Calculated properties

PdNiSi2 (palladium nickel silicide) (Pmn21) by PET-OMAD-S (machine-learned potential) => mean atomic volume 13.3 A^3/atom
tetragonal TlSe by r²SCAN => mean atomic volume 29.4 A^3/atom; vs expt.: volume = 28.02 Å³/atom (diffraction)
BiNbC2 (R3m) by LDA => mean atomic volume 18.2 A^3/atom
rhombohedral BaTiO3, +1.2% equibiaxial strain in (0001) by PBE => mean atomic volume 13.6 A^3/atom; vs expt.: unstrained BaTiO3 (R3m): volume = 12.84 Å³/atom (diffraction)
intermetallic HgPb2Sn (Cm), at 4.5 GPa by PET-OMat-S (machine-learned potential) (remark: doubtful) => mean atomic volume 27.0 A^3/atom
Ag6CTe (P-6m2) by PBE => mean atomic volume 19.7 A^3/atom
SnPSe3 (P21/c) by PBE => mean atomic volume 27.2 A^3/atom; vs expt.: volume = 25.25 Å³/atom (diffraction)
Mg2Pb (Fm-3m) by EAM (force field) => mean atomic volume 30.6 A^3/atom; vs expt.: volume = 26.62 Å³/atom (diffraction)
NaMgP (sodium magnesium phosphide) (P63mc), +2.25% equibiaxial strain in (0001) by PET-MAD-S 1.6 (machine-learned potential) => mean atomic volume 25.9 A^3/atom
Ca3LaSi8 (calcium lanthanum silicide) (P-4m2) by r²SCAN => mean atomic volume 20.9 A^3/atom
intermetallic WPb2 (P6422) by PBE => mean atomic volume 22.6 A^3/atom
monoclinic GaAlO3 (C2/m), -2% biaxial strain in the (001) plane by PET-MAD-S 1.6 (machine-learned potential) => mean atomic volume 9.7 A^3/atom
antiperovskite Fe3GaC by PBEsol => mean atomic volume 10.3 A^3/atom
Pb2Si4CGe5 (P3m1) by PBEsol => mean atomic volume 20.7 A^3/atom
SrVF7 (strontium vanadium fluoride) (P21/m) by PBE+U => mean atomic volume 13.1 A^3/atom
Cu4BiAs3S4 (Pm), +0.8% equibiaxial strain in (001) by PBEsol => mean atomic volume 20.2 A^3/atom
Heusler LuAu2In by PBE => mean atomic volume 20.8 A^3/atom; vs expt.: volume = 19.84 Å³/atom (diffraction)
Ga3Al2BN6 (Cm) by PBEsol => mean atomic volume 10.1 A^3/atom
GaVS2Se2 (Pm) by PBE+D3(BJ) => mean atomic volume 19.5 A^3/atom
Fe3SSe2 (P-3m1) by PBE => mean atomic volume 14.9 A^3/atom
RhO2 (rhodium oxide) (I41/amd) by PBEsol => mean atomic volume 11.7 A^3/atom
Sr3HfTi2O9 (strontium hafnium titanium oxide) (Cmmm), +1% equibiaxial strain in (001) by PBEsol => mean atomic volume 12.7 A^3/atom
InGaNSb (Cm) by r²SCAN+rVV10 => mean atomic volume 20.6 A^3/atom
Zn2AsI (P3m1) by PBE+D3(BJ) => mean atomic volume 27.1 A^3/atom
intermetallic TiTaAl2 (P4/mmm) by PBE => mean atomic volume 16.6 A^3/atom
TiVSi4 (titanium vanadium silicide) (Amm2), uniaxially strained by +3% along [001] by PET-OMat-S (machine-learned potential) => mean atomic volume 14.0 A^3/atom
ordered Mg0.5Cd0.5SnP2 (I-4), +1% equibiaxial strain in (001) by PBEsol => mean atomic volume 25.1 A^3/atom
YSeH (P-6m2), +0.5% equibiaxial strain in (0001) by revPBE => mean atomic volume 17.1 A^3/atom
Nb4NiP (niobium nickel phosphide) (P4/mcc) by PBE => mean atomic volume 15.9 A^3/atom
ScTi3O4 (scandium titanium oxide) (Cmmm) by PBEsol => mean atomic volume 9.7 A^3/atom
Ga5AlN6 (gallium aluminum nitride) (P3m1), -1% equibiaxial strain in (0001) by PET-OMat-S+D3(BJ) (machine-learned potential) => mean atomic volume 11.1 A^3/atom
Sc2In3GaN6 (Cm) by PBEsol => mean atomic volume 11.7 A^3/atom